First-principles data

formula  space group  case  functional  remark  result  experiment
SnS  Pnma, orthorhombic  uniaxial strain ε = -1% along [001]  SevenNet-l3i5 (machine-learned potential)  -  volume per atom 25.4 Å^3/atom  unstrained SnS (Pnma): volume = 24.54 Å³/atom (diffraction)
Mg2Cd2Se3Te  Cm, monoclinic  -  PET-MAD-S 1.6 (machine-learned potential)  -  volume per atom 29.1 Å^3/atom  -
ScAl3N4  Pm  on the lattice of GaAl3N4  DFT (PBEsol)  -  mean nearest-neighbour (NN) spacing 1.872 angstrom; average distance from the Sc site to its 4 nearest neighbors 2.016 angstrom  -
PdPtSe2  P-3m1, trigonal  -  DFT (PBEsol)  -  volume per atom 18.1 Å^3/atom  -
Li2La2GaSi2  Cmc21, orthorhombic  -  PET-OMat-S (machine-learned potential)  -  bulk modulus 56 GPa  -
LaIn6  P4/nbm  +3% uniaxial strain along [100]  PET-OMat-S (machine-learned potential)  -  E_strain 3.937 meV per atom; uniaxial stress (tension positive) 1.450 GPa  -
In5P4Sb  R3m, rhombohedral  -1% (0001) biaxial strain  PET-OMat-S (machine-learned potential)  -  E_strain 1.889 meV per atom; average in-plane stress (tensile positive) -1.085 GPa  -
Sr2NbSnO6  C2/m, monoclinic  -  SevenNet-l3i5 (machine-learned potential)  -  arithmetic mean of the Voigt and Reuss shear moduli 53.87 GPa; aggregate Young's modulus Y (VRH) 140.7 GPa  -
tetragonal perovskite SrRuO3  I4/mcm, tetragonal  +0.75% (001) biaxial strain  DFT (PBEsol)  -  lattice parameter a 5.530 angstrom; lattice parameter c 7.861 angstrom; ρ 6.540 g/cc; mean nearest-neighbour (NN) spacing 2.088 angstrom; smallest first-neighbour distance of ruthenium 1.965 angstrom; d_max from Ru to its first coordination shell 1.985 angstrom  unstrained SrRuO3 (orthorhombic, Pnma): density = 6.484 g/cm³
Hg5S3Se2  R3m, rhombohedral  -  PBE+D3(BJ)  doubtful: it includes the strain energy of another functional's geometry  formation enthalpy -0.16 eV per atom  -
HfNbCSi  R3m  -  PET-OMAD-S (machine-learned potential)  -  single-crystal elastic constant C44 43.69 GPa; Poisson's ratio νH in the Hill approximation 0.347; vL (polycrystal) 5.240 km s⁻¹; aggregate shear-wave velocity VS 2.534 km s⁻¹; ΘD (elastic) 347.6 K  -
HfZr2TiO8  P-4m2, tetragonal  -  PBEsol+U  doubtful  electron effective mass 1.70 m0  -